Formula; Space group; Functional; Mean atomic volume [A^3/atom]; lab value
MgCd3SeTe2S; No. 6; WC; 30; -
LaInF6; No. 225; vdW-DF3-opt1; 21; -
cadmium(II) telluride; -; DFT (LDA); 34; volume 34.01 Å³/atom (diffraction)
KNa2AuO2; Pnnm; DFT-PBEsol; 18; volume 18.71 Å³/atom (diffraction)